At the DFT (LDA) level, the gold indium palladium antimonide AuIn2Pd2Sb (R-3m) shows a calculated band gap of 0.00 eV.

According to hybrid DFT (HSE06), Ta2N (tantalum heminitride) (P63/mmc) (in the Mo2N lattice) has a calculated band gap of 0.00 eV. In the lab, unstrained Ta2N (hexagonal, P63/mmc) shows a band gap of 0 eV (metallic, no gap).

According to DD-PBE0, Al2GeTe (I-42d) has a calculated band gap of 1.54 eV.

According to B3LYP, ilmenite nickel titanium trioxide (remark: not the ground state; doubtful: the step to a band edge, which was taken from another method's bands, may not hold here) has a calculated band gap of 4.22 eV.

According to HSEsol, V4CrNi (P4/mmm) has a calculated band gap of 0.00 eV.

According to M05, ceria (ceric oxide) (Fm-3m) has a calculated band gap of 4.44 eV. Experiment gives CeO2 (Fm-3m) a band gap of 3.2 eV (fluorite, single crystal, UV-visible absorption).

According to LAK, the silver lead bromide Ag2PbBr4 (C2/m) has a calculated band gap of 2.92 eV.

According to hybrid DFT (HSE06), the rubidium silver bromide Rb3AgBr2 (I4/mmm) has a calculated band gap of 2.15 eV.

According to PBE0, Hg2PbS3TeZn (Pmm2) has a calculated band gap of 2.40 eV.

According to optB86b-vdW, GaSb3SeTe5 (Pm) has a calculated band gap of 0.00 eV.

At the r2SCAN+D3(BJ) level, CH4 (C2/c) (at 4 GPa) shows a calculated band gap of 8.73 eV.

At the HSE12s level, C2Ge3Si5 (R3m) (at 2 GPa) shows a calculated band gap of 0.00 eV.